Compound & Space group & System & Functional & Result & observed \\
\hline
zircon (ZrSiO$_4$) & - & - & HSE06 & atomic volume 10.9 Å^3/atom & volume = 10.94 Å³/atom (diffraction) \\
C$_3$Hf$_2$Nb & Immm & (001) slab & r2SCAN & work function φ 3.57 eV & - \\